Simulation summary

Compound	Symmetry	Case	Functional	Remark	Result	measured
Ba2CuNbO6	Fm-3m	-	HSE06	-	formation enthalpy -2.31 eV atom⁻¹	-
Sr6C	C2/m	-	r2SCAN	-	volumetric mass density 2.74 g/cm3; E_coh 2.64 eV atom⁻¹; Fermi-level density of states 0.41 per eV per atom	-
Sr3C3I2	Cmcm	-	r2SCAN+rVV10	-	volume per atom 25.5 Å^3/atom	-
LiCo2Ga	I4/mmm	-	r2SCAN	-	volume per atom 11.7 Å^3/atom	-
KV3Si6O17	Cm	-	r2SCAN+U+rVV10	-	maximum on-site magnetic moment 1.55 Bohr magnetons; saturation magnetization 0.00 T; magnetic energy difference ΔE = E_other − EFM (lowest-energy other order) -10 meV per magnetic atom	-
HfSe2S	P21/m	(001) surface	r2SCAN+rVV10	-	VBM depth below vacuum 5.77 eV	-
LiGdHfO4	Pnnm	-	r2SCAN	-	computed electronic band gap 4.48 eV	-
B6O3N4	Fdd2	-	HSE06	-	computed Eg (direct) 5.84 eV	-
TiTa3O6	R-3	-	r2SCAN+U	-	volumetric mass density 8.75 g/cm3	-
Zn3HfS5	Pm	-	r2SCAN+rVV10	-	formation enthalpy -1.23 eV atom⁻¹	-
HoCrO4	P21/c	-	r2SCAN	4f moments left out	magnetic moment per atom 0.17 μB/atom	-
ZrNbMoN5	C2/m	-	r2SCAN	-	volumetric mass density 5.48 g/cm3; decomposition energy (negative if stable) 129 meV/atom; E_coh 6.13 eV atom⁻¹	-
CaZrO	P3m1	-	r2SCAN	the magnetic order is undecided	magnetic moment per atom 0.00 μB/atom	-
Ca2SnI3	P-3m1	-	HSE06	-	computed electronic band gap 1.25 eV	-
GaSiAsO5	R3	-	r2SCAN+rVV10	-	magnetic moment per atom 0.00 μB/atom	-
BeZnSb2	P42/mmc	start: HSE06	G0W0 from HSE06 with spin-orbit coupling	-	G₀W₀ margin of the topological class 0.25 eV; E_inv (G0W0, negative for inverted bands) -0.70 eV; lasting inversion energy from one-shot GW 0.00 eV	-
TiV2In	Fm-3m	double counting: fixed, bands: pbesol, kelvin: 600	PBEsol+DMFT at 600 K with a fixed double counting, paramagnetic	-	charge gap of the paramagnetic DMFT solution 0.0 eV; DFT+DMFT mass enhancement factor 2.35; Sommerfeld coefficient γ per formula unit from DMFT 36.8 mJ/(mol K²); largest dynamically screened local magnetic moment along a single axis in the paramagnetic phase (DMFT) 1.60 Bohr magnetons; largest equal-time local moment ⟨m_z²⟩^(1/2) from dynamical mean-field theory (DMFT) 2.50 Bohr magnetons	-
K3TlSc2S6	C2/m	-	HSE06	-	volume per atom 23.8 Å^3/atom	-
NiZn2Al	Amm2	NSP calculation	r2SCAN	-	formation enthalpy -0.28 eV atom⁻¹	-
NbV2Ga	P42/mmc	-	r2SCAN	-	maximum on-site magnetic moment 1.49 Bohr magnetons; saturation magnetization 0.00 T; magnitude of the spin polarisation of the Fermi-level density of states 0.00 %; magnetic energy difference ΔE = E_other − EFM (lowest-energy other order) -41 meV per magnetic atom	-
GeSiS4	I-4	-	HSE06	-	computed Eg (direct) 3.81 eV	-
Nb2MnAl5	P-4m2	-	r2SCAN	-	formation enthalpy -0.38 eV atom⁻¹	-
NaMn2NS	P4mm	-	r2SCAN	-	formation enthalpy -0.78 eV atom⁻¹	-
Tb2O3	C2/c	-	r2SCAN	-	volume per atom 15.3 Å^3/atom	Tb2O3 (C2/m): volume = 14.19 Å³/atom (diffraction)
La2RuN3(011)	Immm	-	r2SCAN	-	surface energy σ 1.32 J/m^2	-
HfMoFe4Ga2	P4/mmm	-	r2SCAN	-	G 84 GPa; Young's modulus 211 GPa	-
Nb3In	Pm-3n	-	r2SCAN, harmonic	-	r2SCAN frequency of the lowest optical mode at Γ (negative values denote imaginary frequencies) 71 cm⁻¹; r2SCAN frequency of the highest-lying Γ phonon before the LO-TO correction 198 cm⁻¹; lowest r2SCAN phonon frequency at zone-boundary points q = G/2 (negative if imaginary) -57 cm⁻¹; largest imaginary phonon frequency (r2SCAN, given as negative, 0 if none) -57 cm⁻¹; highest r2SCAN phonon frequency 200 cm⁻¹	-
Ruddlesden–Popper Sr3V2O7	-	-	spin-polarised G0W0 from HSE06 (with PBEsol+U's spin-orbit coupling added)	-	conduction band edge spin splitting (HSE06+G0W0 with SOC) 0.00 eV; G0W0(HSE06) quasiparticle gap including SOC 2.26 eV; energy of the lowest unoccupied d state above the CBM (G0W0 on HSE06, with SOC) 0.00 eV	-
Ba3SrTi2Tc2O12	Pn-3m	-	r2SCAN	-	G 110 GPa; Young's modulus 275 GPa	-
ZnS2	P63/mmc	-	r2SCAN+rVV10	-	magnetic moment per atom 0.00 μB/atom	-
YCoC2	Amm2	-	r2SCAN	-	compression modulus 179 GPa	-
Ge2Bi5	C2/m	-	r2SCAN+rVV10	-	magnetic moment per atom 0.00 μB/atom	-